Within TPSS, VHfSiGe (Cm) (remark: doubtful) is found to have a volume per atom of 16 A^3/atom.
Within PBE, hcp elemental tin is found to have a volume per atom of 29 A^3/atom. As measured, Sn (I41/amd) has a volume of 27.05 Å³/atom (diffraction).
Within PBEsol, ZrHf2SiS8 (Pmm2) (at 4.5 GPa) is found to have a volume per atom of 20 A^3/atom.
Within MACE-MPA-0 (machine-learned potential), In2NiAg (Pmm2) (at 16 GPa) is found to have a volume per atom of 16 A^3/atom.
Co3La2 (Cmce) (uniaxially strained by +3% along [100]) was studied in MACE-MPA-0 (machine-learned potential), where its volume per atom equals 19 A^3/atom. As measured, unstrained Co3La2 (Cmce) has a volume of 19.59 Å³/atom (diffraction).
WZrN2 (Imm2) was studied in PBE, where its volume per atom equals 11 A^3/atom.
cubic rubidium hexaiodoplatinate(IV) (+1.5% (001) biaxial strain) was studied in PBEsol, where its volume per atom equals 39 A^3/atom. Experimentally, unstrained Rb2PtI6 (Fm-3m) has a volume of 39.20 Å³/atom (diffraction).
Al5CuW2 (P4/mmm) (+1.6% (110) biaxial strain) was studied in PET-MAD-S 1.6 (machine-learned potential), where its volume per atom equals 15 A^3/atom.
Within PET-OMat-S (machine-learned potential), Ga4InN5 (I-4m2) is found to have a volume per atom of 13 A^3/atom.
SnSi5C6 (P3m1) was studied in r²SCAN, where its volume per atom equals 11 A^3/atom.
Within PBEsol, L10 FeNi is found to have a volume per atom of 11 A^3/atom. In the lab, it shows a volume of 11.49 Å³/atom (diffraction).
Within MACE-MPA-0 (machine-learned potential), NiCoSi2 (Pmn21) is found to have a volume per atom of 12 A^3/atom.
Within PBEsol, hcp Ag (P63/mmc) is found to have a volume per atom of 17 A^3/atom. Experiment gives it a volume of 17.81 Å³/atom (diffraction).
Within SevenNet-0 (machine-learned potential), Li3VO4 (Pmn21) (+0.8% uniaxial strain along [010]) is found to have a volume per atom of 11 A^3/atom. Measurements on unstrained Li3VO4 (Pmn21) find a volume of 10.65 Å³/atom (diffraction).
Ge3Si (C2/m) (uniaxially strained by +1% along [001]) was studied in GFN1-xTB (tight binding), where its volume per atom equals 24 A^3/atom.
SnMn2NiO6 (R3) was studied in MACE-MPA-0 (machine-learned potential) (remark: not the ground state), where its volume per atom equals 11 A^3/atom.
Within PBE, Al5V (R-3c) is found to have a volume per atom of 15 A^3/atom.
LiAgCl2 (R-3m) was studied in MACE-MPA-0+D3(BJ) (machine-learned potential), where its volume per atom equals 19 A^3/atom.
Within PBE, LaLi3 (P4/mmm) is found to have a volume per atom of 27 A^3/atom.
Within Stillinger-Weber (force field), wurtzite cadmium(II) telluride (uniaxially strained by +1% along [1-100]) is found to have a volume per atom of 35 A^3/atom. When unstrained CdTe (F-43m) is measured, the volume is 34.01 Å³/atom (diffraction).
WTa5N3 (Cm) was studied in PET-OMAD-S (machine-learned potential), where its volume per atom equals 13 A^3/atom.
Within PW91, W2Mg (Fd-3m) is found to have a volume per atom of 18 A^3/atom.
Within PBE, AgCu4Al5 (C2/m) (+2.4% uniaxial strain along [010]) is found to have a volume per atom of 15 A^3/atom.
Hf2Rb2O5 (P4/mmm) was studied in PBE, where its volume per atom equals 17 A^3/atom.
ZnPbSe2 (I4/mcm) was studied in r²SCAN, where its volume per atom equals 24 A^3/atom.
Within PET-OMAD-S (machine-learned potential), ZrHfCa2S6 (R3) (at 4 GPa) is found to have a volume per atom of 22 A^3/atom.
AlCu (P-6m2) (uniaxially strained by -0.75% along [0001]) was studied in PET-OMAD-S (machine-learned potential), where its volume per atom equals 13 A^3/atom. As measured, unstrained AlCu (C2/m) has a volume of 14.03 Å³/atom (diffraction).
Within PET-OMat-S (machine-learned potential), Ti2Ga (P63/mmc) (+1% uniaxial strain along [11-20]) is found to have a volume per atom of 16 A^3/atom. In the lab, unstrained Ti2Ga (P63/mmc) shows a volume of 16.15 Å³/atom (diffraction).
Within PET-OMat-S (machine-learned potential), Zn2HgCd3S6 (Cm) (uniaxially strained by +2.4% along [100]) is found to have a volume per atom of 24 A^3/atom.
SiGe2N4 (P21/m) (+1% (001) biaxial strain) was studied in PET-OMAD-S (machine-learned potential), where its volume per atom equals 12 A^3/atom.
Within r²SCAN, Ir3CoHf4Sb4 (P-43m) is found to have a volume per atom of 20 A^3/atom.
Within MACE-MPA-0 (machine-learned potential), CuBiS3 (R-3c) (at 6 GPa) is found to have a volume per atom of 19 A^3/atom.